First-principles data

Q: What does WC give for ScAl3N4 in Pm, no. 6?
A: The theoretical band gap is 3.4 eV.

Task: estimate the DFT (PBEsol) result for TaTi3Si4 in Pmmm, no. 47 ((100) plane strained biaxially by +1%).
Answer: theoretical band gap 0.0 eV

Task: estimate the r2SCAN meta-GGA result for VHf2NbO8 in Cmm2.
Answer: theoretical band gap 0.0 eV

Task: estimate the r2SCANh result for PbSnSSe in R3m, no. 160 ((0001) plane strained biaxially by -0.8%) (remark: doubtful: the step to a band edge, which was taken from another method's bands, may not hold here).
Answer: theoretical band gap 0.0 eV

Task: estimate the r2SCAN meta-GGA result for ZrVN2 in R-3m, no. 166 (in the unit cell of ZrTiN2).
Answer: theoretical band gap 0.0 eV

Task: estimate the DFT (PBEsol) result for a sheet of VSe2 (remark: doubtful: the gap is so narrow that the bands may be crossed or inverted).
Answer: theoretical band gap 0.0 eV

Task: estimate the DFT-LDA result for lithium niobate in R3m, no. 160.
Answer: theoretical band gap 2.7 eV
Measurements on LiNbO3 (trigonal, R3c) find a band gap of 4.2 eV (single crystal).

Q: What does HSE06@PBE give for MgZnO2 in P-4m2, no. 115 ((100) plane strained biaxially by +1.2%)?
A: The theoretical band gap is 3.5 eV.
In the lab, Mg0.5Zn0.5O (alloy) shows a band gap of 4.5 eV (film, metastable solid solution).

Q: What does DFT (PBEsol) give for titanium dioxide in P3221, no. 154?
A: The theoretical band gap is 3.4 eV.
In experiments on TiO2 (phase not stated), the band gap is 3.0 eV (bulk).

Task: estimate the HSE06@PBE result for Ba2BiTaO6 in I4/m, no. 87 (uniaxial strain ∥ [001]: -1.2%).
Answer: theoretical band gap 3.7 eV
When Ba2BiTaO6 (R-3) is measured, the band gap is 3.2 eV (film, 40 nm, optical absorption).

Q: What does HSE06@PBE give for BaSrHf2O6 in Fm-3m?
A: The theoretical band gap is 5.4 eV.

Q: What does DFT (PBEsol) give for Co3Cu4Pt in P3m1, no. 156 ((0001) plane strained biaxially by +2.4%)?
A: The theoretical band gap is 0.0 eV.

Q: What does GLLB-SC give for Sc2InN3 in I4/mmm, no. 139 (uniaxial strain ∥ [110]: +1.5%)?
A: The theoretical band gap is 2.0 eV.

Q: What does AM05 give for cubic BaZrO3 in Pm-3m?
A: The theoretical band gap is 3.2 eV.
As measured, it has a band gap of 5.0 eV (perovskite, powder, optical spectroscopy).

Task: estimate the LAK result for HgRuP2 in R3m, no. 160.
Answer: theoretical band gap 0.0 eV

Task: estimate the DFT (PBEsol) result for carbon dioxide in P42/mnm, no. 136.
Answer: theoretical band gap 0.6 eV

Q: What does HSE06@PBE give for a sheet of BiCl3?
A: The theoretical band gap is 4.3 eV.

Task: estimate the PBE+D3(BJ) result for CoCuSb6 in Pmn21, no. 31 (uniaxial strain ∥ [010]: +4.5%).
Answer: theoretical band gap 0.0 eV

Task: estimate the DFT (PBE) result for Zn2GeSiN4 in P21, no. 4 (+1% equibiaxial strain in (001), other strain components zero).
Answer: theoretical band gap 2.4 eV

Q: What does HSE03 give for BaS in P63/mmc (started as wurtzite)?
A: The theoretical band gap is 3.2 eV.
Experimentally, BaS (rock salt, Fm-3m) has a band gap of 3.8 eV (indirect).

Task: estimate the revTPSS result for ZrBeSi in P63/mmc (+0.75% biaxial strain in the (10-10) plane).
Answer: theoretical band gap 0.0 eV

Task: estimate the DFT (PBEsol) result for BAlN2 in P3m1, no. 156.
Answer: theoretical band gap 3.8 eV

Task: estimate the HSE06+D4 result for Al2Ga3N5 in R3m, no. 160.
Answer: theoretical band gap 3.6 eV
In experiments on Al0.4Ga0.6N (alloy, wurtzite, P63mc), the band gap is 4.22 eV (film, 295 K, optical transmission).

Task: estimate the DFT-LDA result for Na2AgBi3S6 in C2/m, no. 12 ((001) plane strained biaxially by -0.5%).
Answer: theoretical band gap 0.6 eV

Q: What does HSE03 give for a free-standing 2D crystal of manganese(II) chloride (remark: not the ground state)?
A: The theoretical band gap is 4.2 eV.

Task: estimate the HSE06@PBE result for InAlO3 in R32.
Answer: theoretical band gap 4.2 eV

Task: estimate the HSE06@PBE result for InGaTe3 in Cm, no. 8.
Answer: theoretical band gap 0.5 eV

Q: What does GW (G0W0@PBE) give for GeO2 in I41/amd?
A: The theoretical band gap is 4.0 eV.
In experiments on GeO2 (rutile, P42/mnm), the band gap is 4.68 eV (10 K, optical absorption).

Q: What does r2SCAN+rVV10 give for NiAl2 in I4/mmm, no. 139?
A: The theoretical band gap is 0.0 eV.

Task: estimate the revTPSS result for BaWSb2 in I4/mmm, no. 139.
Answer: theoretical band gap 0.0 eV

Task: estimate the DFT (PBE) result for a free-standing 2D crystal of GeBi2Te4 (biaxial strain ε∥ = +1%).
Answer: theoretical band gap 0.2 eV

Q: What does DFT (PBEsol) give for cubic lanthanum aluminate ((001) plane strained biaxially by -2.25%)?
A: The theoretical band gap is 2.9 eV.
Experiment gives unstrained LaAlO3 (perovskite, R-3c) a band gap of 5.6 eV.